Computed values

rhombohedral Pb4CdS5 [R-3m] by PBEsol → elastic stiffness coefficient c13 50.24 GPa, elastic stiffness coefficient c33 91.44 GPa, elastic stiffness coefficient c44 36.95 GPa, ν_H 0.316, polycrystalline longitudinal elastic wave velocity v_l 3.657 km/s, speed of sound (shear waves, polycrystal) 1.898 km/s
orthorhombic K2Mg3GeP4 [C222] by EV93 (remark: doubtful) → directional harmonic mean hole mass ⟨1/m_h*⟩⁻¹ 0.861 m0
Li2TiF6 [P-31m] by vdW-DF2 → atomic volume 11 A^3/atom [expt.: Li2TiF6 (P42/mnm): volume = 10.64 Å³/atom (diffraction)]
orthorhombic TiCuAl2 [Imm2], fixed CoCuAl2 cell by PBEsol → calculated band gap E_g 0.0 eV
orthorhombic Sc2ZrN2 [Immm] by PET-OMat-S (machine-learned potential) → atomic volume 14 A^3/atom
trigonal dititanium nitride (Ti2N) [P-3m1], fixed Hf2N cell by PBEsol (remark: doubtful: a control may not isolate what it is meant to, or may not be quite as described) → basal-plane resistivity due to electron-phonon scattering at 300 K 98.75 μΩ·cm, phonon-limited resistivity along the c axis at 300 K 55.56 μΩ·cm
trigonal CaCu2P2 [P-3m1] by PET-OMAD-S (machine-learned potential) → E_form -0.5 eV/atom
tetragonal Ca4La4IrRu [I4/mmm] by PET-OMat-S (machine-learned potential) (remark: without LO-TO splitting) → top zone-centre optical mode 215 cm^-1
hexagonal Hf2CN [P63/mmc] by HSE06 → mean density of states in a window of roughly ±0.2 eV centred on E_F 0.279 states/eV per atom
orthorhombic Mo2RuNi [Pmmm] by PBEsol → calculated band gap E_g 0.0 eV
rhombohedral ScZn3InO6 [R3m], at p = 4 GPa by r²SCAN → total (electronic + ionic) dielectric constant 11
tetragonal MoVFeAl [P4mm] by PBEsol+DMFT → largest paramagnetic-state d-shell local moment at long times 1.113 μB, largest instantaneous d-shell magnetic moment 2.041 μB, QP mass enhancement 2.067
NiAu2Ga [Pmmm] by r2SCAN+rVV10 → mean density of states in a window of roughly ±0.2 eV centred on E_F 0.543 states/eV per atom, Fermi velocity averaged over the Fermi surface 5.509 10⁵ m/s
trigonal Er3Sb2Te [P-3m1] by PBEsol → mean density of states in a window of roughly ±0.2 eV centred on E_F 3.627 states/eV per atom, degree of spin polarisation around E_F -95.51 %, largest local spin magnetic moment μ_spin 2.607 μB
hexagonal MgPdO3 [P6322] by r2SCAN+D3(BJ) → conduction-band effective mass 1.61 m0
half-Heusler TiPtGe [F-43m], (001) in-plane biaxial strain of +0.8% by GW (G0W0@PBE) → calculated minimum vertical band gap 2.135 eV
tetragonal mercurous fluoride (HgF) [I4/mmm] by rVV10 → atomic volume 19 A^3/atom [expt.: volume = 18.25 Å³/atom (diffraction)]
TaNbAg [P4/nmm] by r²SCAN → mean density of states in a window of roughly ±0.2 eV centred on E_F 0.598 states/eV per atom, polarization-averaged intraband plasma energy 4.724 eV, unscreened plasma energy in the basal plane 4.841 eV, Drude plasma energy ħω_p along the c axis 4.480 eV, direction-averaged ρλ 11.90 10⁻¹⁶ Ω m², product of resistivity and electron mean free path in the ab plane 11.03 10⁻¹⁶ Ω m²
Ir3Ga2Al [P4/mmm] by PBEsol → product of resistivity and electron mean free path in the ab plane 20.91 10⁻¹⁶ Ω m², product of resistivity and electron mean free path along the c direction 22.05 10⁻¹⁶ Ω m², ν_H 0.365, polycrystalline longitudinal elastic wave velocity v_l 4.766 km/s, speed of sound (shear waves, polycrystal) 2.199 km/s, θ_D from elastic constants 308.7 K
rhombohedral Zn7Se2Te5 [R3m] by PET-MAD-S 1.6 (machine-learned potential) → Hill-averaged shear modulus G_H 25.14 GPa, Hill-averaged Young's modulus 64.56 GPa, elastic stiffness coefficient c11 87.69 GPa, elastic stiffness coefficient c12 32.17 GPa, elastic stiffness coefficient c13 28.33 GPa, elastic stiffness coefficient c33 95.88 GPa
tetragonal Pd2AgSn [P4/mmm] by LDA (remark: doubtful) → Fermi velocity averaged over the Fermi surface 7.125 10⁵ m/s
BaSrY4O8 [F-43m] by WC → atomic volume 17 A^3/atom
cubic HfRuIrIn [F-43m] by HSE06 (remark: doubtful: it includes the strain energy of another functional's geometry) → E_form -0.9 eV/atom
trigonal MgHgZn2Se4 [P3m1] by PBEsol → conduction-band effective mass 0.06 m0
hexagonal CsAgS [P-6m2], fixed RbAgS cell by MS0 → calculated minimum vertical band gap 1.077 eV
rhombohedral Cd4SSeTe2 [R3m], (0001) in-plane biaxial strain of +1% by LDA (remark: doubtful: the gap is so narrow that the bands may be crossed or inverted) → calculated minimum vertical band gap 0.108 eV
monoclinic Cs2SrZn2S4 [C2/m] by PBEsol → total (electronic + ionic) dielectric constant 10
cubic ZrRhNiIn [F-43m] by RPA@r2SCAN → E_form -0.6 eV/atom
HfSSe [P3m1], -0.8% biaxial strain in the (0001) plane by rVV10 (remark: without LO-TO splitting) → top zone-centre optical mode 313 cm^-1
Zr2CdC [P63/mmc] by r²SCAN → E_form -0.7 eV/atom
orthorhombic Ru3CoNi2 [Pmmm] by PET-OMat-S (machine-learned potential) → lowest optical-branch frequency at the BZ center (negative for an imaginary mode) 102.9 cm^-1
monoclinic ZrScRh10 [C2/m], -2.25% uniaxial strain parallel to [100] by PET-OMAD-S (machine-learned potential) → strain-induced change in total energy 5.639 meV/atom, axial stress under uniaxial loading (tensile positive) -5.558 GPa